First-principles data

Q: What does PET-OMat-S+D3(BJ) (machine-learned potential) give for Mg<sub>3</sub>ZnO<sub>4</sub> (magnesium zinc oxide) (Pm-3m, cubic) (at 5 gigapascals)?
A: The average lattice thermal conductivity at room temperature is 27.62 W m⁻¹ K⁻¹ and the isotropic average of the lattice thermal conductivity tensor at room temperature in the absence of isotopic disorder is 29.10 W m⁻¹ K⁻¹.

Task: estimate the HSEsol result for the Ta-Sn compound Ta<sub>2</sub>Sn (I4/mmm, tetragonal) (remark: without LO-TO splitting).
Answer: highest Γ-point phonon frequency 204 cm-1

Task: estimate the SOGGA result for ZrNb<sub>2</sub>CN<sub>2</sub> (Imm2, orthorhombic).
Answer: E<sub>form</sub> -1.26 eV per atom

Experimentally, BaO (6-coordinated, Fm-3m) has a bulk modulus of 66.2 GPa.
Task: estimate the PBEsol result for NiAs-type BaO (initial space group P63/mmc).
Answer: bulk elastic modulus 77 GPa

Q: What does PBEsol give for BaAs<sub>2</sub> (barium arsenide) (P2<sub>1</sub>/m, monoclinic)?
A: The bulk elastic modulus is 39 GPa.

Task: estimate the r2SCAN result for Sr<sub>4</sub>SbCl<sub>5</sub> (Immm, orthorhombic).
Answer: theoretical density 3.298 g cm⁻³, average nearest-neighbor distance ⟨d<sub>NN</sub>⟩ 3.018 angstrom, unit-cell parameter a 4.647 angstrom, b 8.288 angstrom, lattice constant c 16.98 angstrom and average distance from the Sr site to its first coordination shell 3.092 angstrom

Experimentally, ZrO2 (P21/c) has a volume of 11.88 Å³/atom (diffraction).
Task: estimate the PBEsol result for ZrO<sub>2</sub> (zirconium oxide) (C2/m, monoclinic).
Answer: volume per atom 14.7 Å³ per atom

Q: What does PET-MAD-S 1.6 (machine-learned potential) give for HfZrSi (Ima2)?
A: The maximum zone-centre vibrational frequency of the computational cell is 321.5 cm-1 and the ΔE<sub>mix</sub> vs. I4/mcm Hf<sub>2</sub>Si and I4/mcm Zr<sub>2</sub>Si is 3.860 meV atom⁻¹.

Task: estimate the PBEsol+U result for KScHf2O6 (Imm2).
Answer: calculated minimum direct band gap 4.000 eV

Task: estimate the MS0 result for Cs2NaAlBr6 (Fm-3m).
Answer: volume per atom 32.8 Å³ per atom

Q: What does PBEsol give for the Ba-Mg-Al-Sn compound BaMgAlSn<sub>2</sub> (I-4m2, tetragonal)?
A: The density of states within about 0.2 eV of the Fermi energy is 0.398 states/eV per atom, the G<sub>Hill</sub> is 15.69 GPa, the aggregate Young's modulus Y (VRH) is 41.99 GPa, the elastic constant C<sub>11</sub> is 64.60 GPa, the elastic constant C<sub>12</sub> is 31.48 GPa and the elastic constant C<sub>13</sub> is 34.97 GPa.

Q: What does PBEsol give for Co<sub>5</sub>Si (cobalt silicide) (Cmmm, orthorhombic)?
A: The minimum optical phonon frequency ω<sub>min</sub> at the Γ point (imaginary modes negative) is 161.6 cm-1.

Q: What does r2SCAN give for Zn<sub>3</sub>AsCl<sub>2</sub>I (Pm, monoclinic) (cell parameters taken from Zn<sub>3</sub>PCl<sub>2</sub>I)?
A: The ε(0) is 8.3.

Q: What does PET-OMAD-S (machine-learned potential) give for Y4N2Br3Cl3 (Cm)?
A: The bulk elastic modulus is 17 GPa.

Q: What does MS0 give for GdAgTe<sub>2</sub> (gadolinium silver telluride) (P-42<sub>1</sub>m, tetragonal)?
A: The calculated band gap is 1.01 eV.

Q: What does HSE06 give for CsSnGaF<sub>6</sub> (cesium tin gallium fluoride) (P1, triclinic) (uniaxially strained by -2.4% along [001])?
A: The volume per atom is 18.9 Å³ per atom.

Q: What does rVV10 give for the Ca-Cu-Sn compound CaCu<sub>2</sub>Sn<sub>2</sub> (C2/m, monoclinic)?
A: The E<sub>form</sub> is -0.30 eV per atom.

When SrCu2O2 (I41/amd) is measured, the band gap is 3.34 eV (polycrystal, spectroscopic ellipsometry).
Q: What does GLLB-SC give for SrCu<sub>2</sub>O<sub>2</sub> (strontium copper oxide) (I4<sub>1</sub>/amd, tetragonal)?
A: The calculated band gap is 3.40 eV.

Measurements on TlBr (Pm-3m) find an electronic permittivity of 5.4 (table mostly at 300 K) and a refractive index of 2.37.
Q: What does LDA give for rock-salt TlBr?
A: The ε<sub>∞</sub> (isotropic average) is 6.020, the long-wavelength refractive index n<sub>∞</sub> averaged over polarisation directions is 2.454 and the signed birefringence (n<sub>ε</sub> − n<sub>ω</sub>) is 0.000.

Task: estimate the r²SCAN+SOC result for Pb<sub>4</sub>ZnS<sub>3</sub>Se<sub>2</sub> (I4mm, tetragonal).
Answer: calculated minimum direct band gap 0.729 eV

Q: What does PBEsol give for the Ba-Sr-Cu compound BaSrCu<sub>4</sub> (Immm, orthorhombic)?
A: The elastic Debye temperature θ<sub>D</sub> is 233.7 K.

Task: estimate the MS2 result for the Nb-Ir-Ga compound NbIrGa (P-62m, hexagonal).
Answer: volume per atom 15.2 Å³ per atom

Q: What does LDA give for In<sub>5</sub>P<sub>3</sub>Sb<sub>2</sub> (I-4m2, tetragonal)?
A: The calculated band gap is 0.00 eV.

Q: What does PET-MAD-S 1.6 (machine-learned potential) give for Sc2ZnCdSn2 (Amm2) (remark: doubtful: the cell and its end members may not have kept one structure)?
A: The ΔE<sub>mix</sub> vs. P63/mmc ScZnSn and P63/mmc ScCdSn is 22.42 meV atom⁻¹.

Q: What does r2SCAN give for the La-Sc-In-Ga compound La<sub>2</sub>Sc<sub>4</sub>InGa<sub>5</sub> (I4/mmm, tetragonal)?
A: The calculated band gap is 0.00 eV.

Q: What does PBEsol give for Sr<sub>4</sub>Br<sub>7</sub>Cl (Pm, monoclinic)?
A: The ε(0) is 6.4.

Q: What does revPBE0 give for BaVF<sub>6</sub> (barium vanadium fluoride) (R-3m, rhombohedral)?
A: The maximum local spin moment is 0.842 μB.

Task: estimate the TM result for Zr6Cr3Ir2Pt (Cmmm).
Answer: magnetic moment 0.24 Bohr magnetons per atom

Task: estimate the PBEsol result for Ag2Hg2P2Se3S5 (P1).
Answer: bulk elastic modulus 36 GPa

Q: What does r2SCAN give for the Mo-Rh-Cu compound Mo<sub>2</sub>RhCu (P4/mmm, tetragonal) (cell parameters taken from Mo<sub>2</sub>RhPt)?
A: The density of states within about 0.2 eV of the Fermi energy is 1.034 states/eV per atom and the average v<sub>F</sub> is 3.552 10⁵ m/s.

Q: What does PBEsol give for CdPbSnS<sub>3</sub> (cadmium lead tin sulfide) (Pmn2<sub>1</sub>, orthorhombic)?
A: The G<sub>Hill</sub> is 20.11 GPa, the aggregate Young's modulus Y (VRH) is 52.73 GPa, the maximum zone-centre vibrational frequency of the computational cell is 256.6 cm-1, the ΔE<sub>mix</sub> vs. Pmmn Pb<sub>2</sub>SnS<sub>3</sub> and Pmmn Cd<sub>2</sub>SnS<sub>3</sub> is 6.869 meV atom⁻¹, the Poisson's ratio (Voigt–Reuss–Hill average) is 0.311 and the isotropic aggregate V<sub>P</sub> is 3.384 km/s.

Q: What does PBEsol give for the Y-Gd-Al compound YGdAl<sub>4</sub> (F-43m, cubic)?
A: The density of states within about 0.2 eV of the Fermi energy is 0.581 states/eV per atom, the degree of spin polarisation around E<sub>F</sub> is -21.52 % and the maximum local spin moment is 7.217 μB.